{"formula": "α-oxygen", "case": "at 1.5 GPa", "xc": "HSE06+D3(BJ)", "remark": "without LO-TO splitting", "highest optical phonon frequency at Γ [cm^-1]": 1739}
{"formula": "LaYCuZn", "sg": "#99", "xc": "N12", "remark": "without LO-TO splitting", "highest optical phonon frequency at Γ [cm^-1]": 149}
{"formula": "BeSiP2", "sg": "I-42d", "xc": "PBEsol", "remark": "without LO-TO splitting", "highest optical phonon frequency at Γ [cm^-1]": 606}
{"formula": "Ag2CuAl9", "sg": "P-3m1", "xc": "EAM (force field)", "remark": "without LO-TO splitting", "highest optical phonon frequency at Γ [cm^-1]": 296}
{"formula": "GeSbTe₃", "sg": "#148", "xc": "r²SCAN+D3(BJ)", "remark": "without LO-TO splitting", "highest optical phonon frequency at Γ [cm^-1]": 294}
{"formula": "Sn₃Ge₈Si", "sg": "#156", "case": "+2.25% shear strain between [11-20] and [0001]", "xc": "PET-MAD-S 1.6 (machine-learned potential)", "remark": "without LO-TO splitting", "highest optical phonon frequency at Γ [cm^-1]": 379}
{"formula": "Sr8Co3Ru", "sg": "Pm-3m", "case": "on the lattice of Sr8RuIr3", "xc": "r2SCAN", "remark": "doubtful: the run may have ended in a false, metastable or unconverged electronic or spin state; without LO-TO splitting", "highest optical phonon frequency at Γ [cm^-1]": 398}
{"formula": "chalcopyrite silver gallium disulfide", "xc": "HSE06", "remark": "without LO-TO splitting", "highest optical phonon frequency at Γ [cm^-1]": 361, "experiment": "highest zone-centre phonon = 368.3 cm⁻¹ (E(TO) mode)"}
{"formula": "RbSbF6", "sg": "R-3", "xc": "PBEsol", "remark": "without LO-TO splitting", "highest optical phonon frequency at Γ [cm^-1]": 617}
{"formula": "KAgC₂", "sg": "#123", "case": "-0.75% biaxial strain in the (110) plane", "xc": "r2SCAN", "remark": "without LO-TO splitting", "highest optical phonon frequency at Γ [cm^-1]": 2035, "experiment": "unstrained KAgC2 (P4/mmm): highest zone-centre phonon = 1963 cm⁻¹ (Raman)"}
{"formula": "Na₂CaSnCl₆", "sg": "#146", "xc": "B3LYP+SOC", "remark": "without LO-TO splitting", "highest optical phonon frequency at Γ [cm^-1]": 223}
{"formula": "Mg₂Cu₂Al", "sg": "#71", "xc": "EAM (force field)", "remark": "without LO-TO splitting", "highest optical phonon frequency at Γ [cm^-1]": 303}
{"formula": "BiFeB2O6", "sg": "R-3", "xc": "HISS", "remark": "not the ground state; without LO-TO splitting", "highest optical phonon frequency at Γ [cm^-1]": 1289}
{"formula": "ordered Ga₀.₈₇₅Al₀.₁₂₅S", "sg": "#156", "xc": "r²SCAN+D3(BJ)", "remark": "without LO-TO splitting", "highest optical phonon frequency at Γ [cm^-1]": 466}
{"formula": "SrLa₂SnO₆", "sg": "#146", "case": "at 4 GPa", "xc": "r2SCAN", "remark": "without LO-TO splitting", "highest optical phonon frequency at Γ [cm^-1]": 634}
{"formula": "Au3Cu", "sg": "Pm-3m", "case": "-1% biaxial strain in the (110) plane", "xc": "r2SCAN", "remark": "without LO-TO splitting", "highest optical phonon frequency at Γ [cm^-1]": 163}